First-principles data

compound, space group, case, theory, remark, result, lab value
Pt3Pd3Ge2Si, P-6, -, DFT (PBEsol), -, density of states N(E) averaged over approximately EF ± 0.2 eV 0.193 states/eV per atom; Hill shear modulus 48.33 GPa; Hill Young's modulus EH 134.2 GPa; C11 265.9 GPa; C12 184.3 GPa; C13 182.0 GPa, -
AgIr7, P4/mmm, (110)-plane biaxial strain: -1%, DFT (PBEsol), -, density of states N(E) averaged over approximately EF ± 0.2 eV 0.845 states/eV per atom; E(ε) − E(0) 4.978 meV/atom; mean in-plane stress σ∥ (positive = tensile) -5.707 GPa, -
In3BP4, R3m, lattice parameters set to Ga3BP4 values, DFT (r2SCAN), -, density of states N(E) averaged over approximately EF ± 0.2 eV 0.024 states/eV per atom, -
ZrHfN2, Pmma, -, r2SCAN+D3(BJ), -, density of states N(E) averaged over approximately EF ± 0.2 eV 0.260 states/eV per atom, -
Ca2IrSi, Amm2, -, LDA (VWN), -, density of states N(E) averaged over approximately EF ± 0.2 eV 0.503 states/eV per atom; mean carrier speed at the Fermi energy 3.962 10⁵ m/s, -
Rh2NiCu4, I4/mmm, on the lattice of Rh2NiZn4, r2SCAN+rVV10, -, density of states N(E) averaged over approximately EF ± 0.2 eV 0.921 states/eV per atom; spin polarization near the Fermi level -42.29 %; largest local magnetic moment (spin contribution) 0.802 μ_B, -
CaF2-type cobalt disilicide, -, sheared by +6.75% between the [110] and [001] axes, r2SCAN+rVV10, -, density of states N(E) averaged over approximately EF ± 0.2 eV 0.333 states/eV per atom; mean carrier speed at the Fermi energy 7.481 10⁵ m/s; E(ε) − E(0) 18.08 meV/atom; τ_shear 6.757 GPa, -
MgYScPt2, I-4m2, -, revTPSS, -, density of states N(E) averaged over approximately EF ± 0.2 eV 0.708 states/eV per atom, -
NbWMo4, Cmmm, -, r2SCAN+rVV10+SOC, -, density of states N(E) averaged over approximately EF ± 0.2 eV 0.467 states/eV per atom, -
Mg3TiRh4, P4/mmm, -, r2SCAN+rVV10, -, density of states N(E) averaged over approximately EF ± 0.2 eV 0.362 states/eV per atom, -
SrCuGe3, I4mm, -, HSE12s, -, density of states N(E) averaged over approximately EF ± 0.2 eV 0.201 states/eV per atom, -
B27 titanium monosilicide, -, -, DFT (r2SCAN), -, density of states N(E) averaged over approximately EF ± 0.2 eV 0.275 states/eV per atom, -
CaAg5Si, P4/mmm, on the lattice of CaPd5Si, PBEsol+SOC, -, density of states N(E) averaged over approximately EF ± 0.2 eV 0.365 states/eV per atom, -
full-Heusler MnCo2Si, -, "+1% (001) biaxial strain, out-of-plane dimension fixed", LAK, -, density of states N(E) averaged over approximately EF ± 0.2 eV 0.285 states/eV per atom; mean carrier speed at the Fermi energy 5.771 10⁵ m/s; spin polarization near the Fermi level 81.82 %; largest local magnetic moment (spin contribution) 3.235 μ_B, "unstrained MnCo2Si (Heusler, Fm-3m): ordered moment 3.57 μB (for Mn)"
NbRuB, P-62m, -, DFT (LDA), -, density of states N(E) averaged over approximately EF ± 0.2 eV 0.629 states/eV per atom, -
WFe3Si2, P4/mmm, +0.75% uniaxial strain along [100], HSE12, -, density of states N(E) averaged over approximately EF ± 0.2 eV 0.238 states/eV per atom; E(ε) − E(0) 0.801 meV/atom; applied uniaxial stress (σ > 0 for tension) 3.470 GPa, -
GePb3C3Sn, Pmm2, -, DFT (LDA), -, density of states N(E) averaged over approximately EF ± 0.2 eV 0.180 states/eV per atom, -
BaSrRhGe, R3m, -, HISS, -, density of states N(E) averaged over approximately EF ± 0.2 eV 0.937 states/eV per atom; mean carrier speed at the Fermi energy 2.736 10⁵ m/s, -
Ta2ZrVN4, P4mm, -, DFT (PBEsol), not the ground state; doubtful, density of states N(E) averaged over approximately EF ± 0.2 eV 0.584 states/eV per atom; Hill shear modulus 127.7 GPa; Hill Young's modulus EH 337.6 GPa; C11 504.9 GPa; C12 268.1 GPa; C13 204.9 GPa, -
TaCrC, P3m1, (11-20)-plane biaxial strain: -0.75%, optB88-vdW, -, density of states N(E) averaged over approximately EF ± 0.2 eV 0.441 states/eV per atom; mean carrier speed at the Fermi energy 3.878 10⁵ m/s, -
TiNi2, Fd-3m, -, TPSS, -, density of states N(E) averaged over approximately EF ± 0.2 eV 1.354 states/eV per atom, -
MgHf2Au3, P4/mmm, at 5 GPa, DFT (PBEsol), -, density of states N(E) averaged over approximately EF ± 0.2 eV 0.714 states/eV per atom, -
half-Heusler MnCoTe, -, -, rMS-RPBEl, -, density of states N(E) averaged over approximately EF ± 0.2 eV 0.422 states/eV per atom; mean carrier speed at the Fermi energy 4.637 10⁵ m/s; spin polarization near the Fermi level 99.40 %; largest local magnetic moment (spin contribution) 3.732 μ_B, -
HfNbAsP, P6_3mc, -, MS2, -, density of states N(E) averaged over approximately EF ± 0.2 eV 0.423 states/eV per atom, -
Cd3S2Se, Immm, under an applied pressure of 0.5 GPa, WC, -, density of states N(E) averaged over approximately EF ± 0.2 eV 0.188 states/eV per atom, -
MnNiPtAl, F-43m, -, DFT (r2SCAN), -, density of states N(E) averaged over approximately EF ± 0.2 eV 0.600 states/eV per atom; mean carrier speed at the Fermi energy 5.095 10⁵ m/s; spin polarization near the Fermi level -46.07 %; largest local magnetic moment (spin contribution) 3.947 μ_B, -
LiMoOsAl, F-43m, -, DFT (LDA), -, density of states N(E) averaged over approximately EF ± 0.2 eV 0.131 states/eV per atom, -
YScAu2Ge2, P3m1, -, DFT (r2SCAN), -, density of states N(E) averaged over approximately EF ± 0.2 eV 0.335 states/eV per atom, -
ScMo5, C2/m, +0.75% biaxial strain in the (001) plane, r2SCAN+SOC, -, density of states N(E) averaged over approximately EF ± 0.2 eV 0.658 states/eV per atom; E(ε) − E(0) 2.226 meV/atom; mean in-plane stress σ∥ (positive = tensile) 2.881 GPa, -
Cu2ZnPbS2Se2, Fmm2, -, MN15-L, -, density of states N(E) averaged over approximately EF ± 0.2 eV 0.242 states/eV per atom, -
BaNi2As2, C2/m, -, DFT (r2SCAN), -, "density of states N(E) averaged over approximately EF ± 0.2 eV 0.619 states/eV per atom; direction-averaged Drude plasma frequency 4.100 eV; product of resistivity and electron mean free path, averaged over directions 13.88 10⁻¹⁶ Ω m²", "BaNi2As2 (I4/mmm): plasma energy 4.33 eV (single crystal, in the basal plane, 300 K, reflectance)"
Zr2SnSe3Te3, P3m1, lattice parameters set to Zr2TiSe3Te3 values, r2SCAN+rVV10, -, density of states N(E) averaged over approximately EF ± 0.2 eV 0.231 states/eV per atom, -